| Crystal | Space group | Case | Functional | Result | measured |
|---|---|---|---|---|---|
| K2Ce(PO4)2 | I41/amd, no. 141 | - | vdW-DF-cx | atomic volume 16.1 Å³ per atom | volume 15.86 Å³/atom (diffraction) |
| PbTaSe2 | P-6m2, no. 187 | - | revTPSS | longitudinal sound velocity 3.08 km s⁻¹; transverse sound velocity 1.38 km s⁻¹; Debye temperature 102 K | Debye temperature 144 K (single crystal, calorimetric, low-temperature heat capacity) |
| TlBiS2 | R-3m | - | AM05 | lattice parameter a 4.098 Å; c lattice constant 21.975 Å | a = 4.104, c = 21.93 Å (X-ray diffraction) |
| CsSbS2 | P21/c, no. 14 | - | DFT-r2SCAN | atomic volume 33.9 Å³ per atom | volume 32.64 Å³/atom (diffraction) |
| T′-phase Nd2CuO4 | - | on the r2SCAN+U structure | r2SCAN+U with independent particles and HSE06's gap | electronic contribution to the dielectric constant 4.66 | - |
| SrBi2Nb2O9 | Cmc21 | - | r2SCANh | calculated band gap 3.57 eV | band gap 3.43 eV (orthorhombic) |
| RTP (RbTiO(PO4)) | - | - | HSE06+D3 | calculated direct gap Eg^dir 4.93 eV | optical gap 3.35 eV (along b, polarized transmission) |
| GaMo4S8 | F-43m | - | revPBE+D3 | formation energy from the elements -0.86 eV/atom | - |